Simulation summary

## UPb (Pm-3m, cubic)
DFT-r2SCAN results
cell volume per atom: 28.3 A^3/atom
experiment: UPb (I41/amd): volume 27.57 Å³/atom (diffraction)

## ZnGa<sub>2</sub>S<sub>4</sub> (P-3m1, trigonal)
r2SCAN+D3(BJ) results
cell volume per atom: 20.2 A^3/atom

## Sn<sub>2</sub>S (P6<sub>3</sub>/mmc, hexagonal)
DFT-r2SCAN results
cell volume per atom: 24.4 A^3/atom

## SnC (R3m, rhombohedral)
DFT-r2SCAN results
cell volume per atom: 16.1 A^3/atom

## CoGa2 (Fddd)
DFT-PBEsol results
cell volume per atom: 13.7 A^3/atom

## Mn2RuInN (P4/mmm)
DFT-PBEsol results
cell volume per atom: 12.0 A^3/atom

## Mg2MnIBr5 (Cm), spins alternating (010) planes
rVV10 results
cell volume per atom: 28.3 A^3/atom

## GaGeP (P3m1, trigonal)
DFT-PBEsol results
cell volume per atom: 21.0 A^3/atom

## MgZn<sub>3</sub>Po<sub>4</sub> (P-43m, cubic)
DFT-PBEsol results
cell volume per atom: 32.4 A^3/atom

## Pu<sub>4</sub>BiAs<sub>3</sub> (Pm-3m, cubic)
PET-OMat-S (machine-learned potential) results
cell volume per atom: 27.2 A^3/atom

## MnFe<sub>8</sub>Ni<sub>3</sub> (Pmmm, orthorhombic), P = 5 GPa
DFT-HSE06 results
cell volume per atom: 11.9 A^3/atom

## ZrNbGaC (P-6m2, hexagonal)
PET-OMat-S (machine-learned potential) results
cell volume per atom: 15.8 A^3/atom